DFT results

germanium dioxide (GeO2) (#152) (pressurized to 6 GPa) was studied in LDA (remark: doubtful), where its H − H(P6222) equals -217.8 meV per atom.

Within PBE, Pb3ZrTi2O9 (lead zirconium titanium oxide) (#123) (remark: doubtful: it includes the strain energy of another functional's geometry) is found to have a formation energy per atom of -2.29 eV/atom.

In2GaAl3N6 (indium gallium aluminum nitride) (#156) (pressurized to 10 GPa) was studied in PET-MAD-S 1.6 (machine-learned potential), where its average volume per atom equals 11.6 Å³/atom.

Sn2Cd2Se3Te (Pmmm) (+1.5% biaxial strain in the (001) plane) was studied in PET-OMAD-S (machine-learned potential), where its average volume per atom equals 25.8 Å³/atom.

Within PBEsol, PrCuAl3 intermetallic (#107) (shear strain of +1.5% between the [110] and [001] directions) is found to have an electronic density of states near the Fermi level (within about 0.2 eV) of 1.762 states/eV per atom, a spin polarization P close to the Fermi level of 82.26 %, a highest spin moment of any atom of 1.930 μB, an energy relative to the unstrained structure of -1.197 meV per atom and a shear component of the stress tensor of 0.946 GPa.

RuCoAl2 intermetallic (#123) (biaxially strained by -2.4% in the (001) plane, cell otherwise fixed) was studied in SevenNet-l3i5 (machine-learned potential) (remark: without LO-TO splitting), where its highest Γ-point phonon frequency equals 366 cm⁻¹.

Within PBE, LiVBr4 (lithium vanadium bromide) (#109) is found to have a highest spin moment of any atom of 1.854 μB.

Within PBEsol, Zr2N2O (C2/m) is found to have a calculated band gap of 1.73 eV.

RuAs4 (ruthenium arsenide) (#14) was studied in PBE, where its average volume per atom equals 19.3 Å³/atom.

A freestanding sheet of ordered GeS0.5Se0.5 (+4.8% in-plane biaxial strain) was studied in PBE, where its average nearest-neighbor distance equals 2.464 Å, its vertical distance between the top and bottom atoms equals 2.479 Å, its min. Ge–1NN distance equals 2.391 Å and its distance from Ge to its farthest first-shell neighbor equals 2.668 Å.

Within AM05, BeZnS2 (beryllium zinc sulfide) (#160) (under biaxial strain of +3% in the (0001) plane) is found to have a m_h* (harmonic average over directions) of 0.532 m₀, an energy relative to the unstrained structure of 15.61 meV per atom and an average of the two in-plane principal stresses (tension taken as positive) of 4.731 GPa.

BaSrHf2O6 (barium strontium hafnium oxide) (#25) was studied in PBE, where its average volume per atom equals 14.6 Å³/atom.

Within GW (G₀W₀@PBE), W2TeO9 (#65) is found to have a calculated band gap of 1.31 eV.

Within PBE, Pd5B (I4/mmm) (-1.2% uniaxial strain along [110]) is found to have a calculated band gap of 0.00 eV.

Within GFN1-xTB (tight binding), Ir11Ni intermetallic (#187) (pressurized to 6 GPa) is found to have an average volume per atom of 14.7 Å³/atom.

Within MACE-MPA-0 (machine-learned potential), Pd7Al2Ga2 intermetallic (#187) is found to have a min. optical phonon freq. at Γ (imag. as negative) of 21.74 cm⁻¹.

ordered In2S1.5Te1.5 (#12) was studied in PET-OMat-S (machine-learned potential) (remark: doubtful: it includes the strain energy of another functional's geometry), where its formation energy per atom equals -0.34 eV/atom.

ordered Al0.5In0.5N (#10) (P2/m configuration, 67% heteroatomic pairs) was studied in PBEsol, where its average volume per atom equals 10.7 Å³/atom.

Within PBEsol, Au3Cd2 intermetallic (#12) (ε_[010] = -0.5%, uniaxial) is found to have a distance from Cd to its farthest first-shell neighbor of 3.025 Å and an average Poisson strain of 0.244 %.

Within HSEsol, ScPb2NbO6 (Amm2) (-1% biaxial strain in the (001) plane) is found to have a calculated band gap of 3.79 eV. Experimentally, unstrained ScPb2NbO6 (alloy, Pm-3m) has a band gap of 3.2 eV (optical absorption edge).

ordered Ga0.5In0.5N (#8) was studied in PBE (remark: doubtful), where its CBM effective mass equals 0.10 m₀.

Ta4WTi2C7 (Cm) was studied in PET-OMAD-S (machine-learned potential), where its polycrystalline shear modulus in the Voigt-Reuss-Hill approximation equals 161.8 GPa, its modulus of elasticity (Hill average) equals 409.0 GPa, its ν_VRH equals 0.264, its v_L (polycrystal) equals 6.426 km/s, its transverse elastic wave velocity in the polycrystal equals 3.638 km/s and its Debye temperature Θ_D from the average sound velocity equals 549.1 K.

LuNiC2 (lutetium nickel carbide) (#38) was studied in PBEsol, where its calculated band gap equals 0.00 eV.

Within r²SCAN, thallium bismuth sulfide (TlBiS2) (#166) (pressurized to 1 GPa) is found to have a cell parameter a of 4.096 Å, a cell parameter along the c axis of 22.08 Å, a ρ of 7.414 g/cm³, an average nearest-neighbor distance of 2.920 Å, a min. Tl–1NN distance of 3.172 Å and a distance from Tl to its farthest first-shell neighbor of 3.172 Å. Experimentally, TlBiS2 (R-3m) at ambient pressure has a = 4.104, c = 21.93 Å (X-ray diffraction).